Calculated properties

We ran optB86b-vdW on SrMn2Ge2 in Fmmm (remark: doubtful: the result may owe much to the strain of another method's geometry) and found that its largest atomic spin magnetic moment is 3.251 Bohr magnetons. When NdCo2P2 (101) in I4/mmm (3.5 Å thin film) is calculated with PBEsol, the largest atomic spin magnetic moment is 3.169 Bohr magnetons. We ran revPBE0 on the point defect In_Pb in Rb2CdPb in Cmcm (substitution level 1/8) (remark: doubtful: the result may have an error that comes from the set-up or the analysis) and found that its largest atomic spin magnetic moment is 0.168 Bohr magnetons. When the neutral point defect Va_Br in NbOBrI2 in C2 (30-atom host supercell) is calculated with r2SCAN+D3(BJ) (remark: doubtful: differences from other cells or methods may come from unequal k-meshes, smearings or other settings), the largest atomic spin magnetic moment is 0.274 Bohr magnetons. When NaFeO6I (11-20) in P312 (10.0 Å thin film) is calculated with LDA+U, the largest atomic spin magnetic moment is 3.764 Bohr magnetons. When Mn3Co7 (101) in P4/mmm (9.6 Å thin film) is calculated with r2SCAN (remark: not the ground state), the largest atomic spin magnetic moment is 3.810 Bohr magnetons. We ran r2SCAN on NaNiO6I (11-20) in P312 (9.9 Å thin film) and found that its largest atomic spin magnetic moment is 0.873 Bohr magnetons. When CsRbPuO2Br4 in Cm is calculated with TASK, the largest atomic spin magnetic moment is 2.767 Bohr magnetons. When the point defect Ge_O (next to 2 V) in cubic hafnium vanadate in Pa-3 (substitution level 1/28) is calculated with r2SCAN+D3(BJ)-ATM (remark: doubtful: differences from other cells or methods may come from unequal k-meshes, smearings or other settings), the largest atomic spin magnetic moment is 0.500 Bohr magnetons. We ran PBEsol on BaIrSbO6 (11-20) in P312 (10.6 Å thin film) and found that its largest atomic spin magnetic moment is 0.580 Bohr magnetons. When alpha-nickel(II) molybdate in C2/m is calculated with r2SCAN, the largest atomic spin magnetic moment is 1.649 Bohr magnetons. Measurements on it find an ordered moment of 1.45 μB (for Ni, 1.5 K, neutron powder diffraction). When V2AgO6 (100) in P-1 (10.4 Å thin film) is calculated with PBEsol, the largest atomic spin magnetic moment is 0.393 Bohr magnetons. When the point defect Nb_Mo in MoInF6 in R-3 (substitution level 1/4) is calculated with r2SCAN, the largest atomic spin magnetic moment is 2.003 Bohr magnetons. When kaliochalcite (KH3Cu2S2O10) is calculated with r2SCAN, the largest atomic spin magnetic moment is 0.726 Bohr magnetons. When Sr3LaRuZnO8 in Amm2 is calculated with PBEsol, the largest atomic spin magnetic moment is 1.402 Bohr magnetons. When the (010) face of GdF3 (gadolinium(III) fluoride) in Pnma (3.5 Å thin film) is calculated with PBEsol, the largest atomic spin magnetic moment is 6.860 Bohr magnetons.